{"compound": "Zr3GeB", "space_group": "Cmcm, no. 63", "method": "DFT-r2SCAN", "volume [Å³/atom]": 18.3}
{"compound": "Mn2PdTe4", "space_group": "Fd-3m", "method": "r2SCAN+rVV10", "volume [Å³/atom]": 25.6}
{"compound": "Ba3Zn2Sn3", "space_group": "Cmcm", "method": "DFT-r2SCAN", "volume [Å³/atom]": 31.6}
{"compound": "Ba2Mg5Ag4", "space_group": "Fmmm", "method": "DFT-r2SCAN", "volume [Å³/atom]": 26.6}
{"compound": "Na3Sc3VO8", "space_group": "R-3m, no. 166", "method": "r2SCAN+U", "volume [Å³/atom]": 12.1}
{"compound": "K2NaCu2Cl6", "space_group": "C2/m, no. 12", "method": "r2SCAN+U+rVV10", "volume [Å³/atom]": 25.8}
{"compound": "MnGe2F6", "space_group": "C2/c, no. 15", "method": "r2SCAN+U+rVV10", "volume [Å³/atom]": 15.6}
{"compound": "Ca2Pd2Ge3", "space_group": "Cmcm, no. 63", "method": "DFT-r2SCAN", "volume [Å³/atom]": 19.6}
{"compound": "Au3Sb2Te2", "space_group": "P-1, no. 2", "method": "r2SCAN+rVV10", "volume [Å³/atom]": 26.7}
{"compound": "CsK2InBi2", "space_group": "Ibam, no. 72", "method": "r2SCAN+rVV10", "volume [Å³/atom]": 44.6}
{"compound": "marcasite-type NiSe2", "method": "DFT-r2SCAN", "volume [Å³/atom]": 18.7, "observed": "NiSe2 (Pa-3): volume 17.65 Å³/atom (diffraction)"}
{"compound": "Ba3Au3Zn", "space_group": "C2/m, no. 12", "method": "DFT-r2SCAN", "volume [Å³/atom]": 31.4}